First-principles data

1. LaAuSb2 (space group P4/nmm): DFT-r2SCAN longitudinal speed of sound 3.39 km/s, transverse speed of sound 1.73 km/s, Debye temperature 192 K
2. LiH (space group Fm-3m): LAK longitudinal speed of sound 10.7 km/s, transverse speed of sound 7.28 km/s, Debye temperature 1167 K; vs experiment: longitudinal speed of sound 10.67 km/s (polycrystal, 298 K, 6Li isotope, ultrasound), transverse speed of sound 6.83 km/s (polycrystal, 298 K, 7Li isotope, Voigt average of single-crystal constants, ultrasound), Debye temperature 1083 K (300 K, from elastic constants, from ultrasonic elastic constants)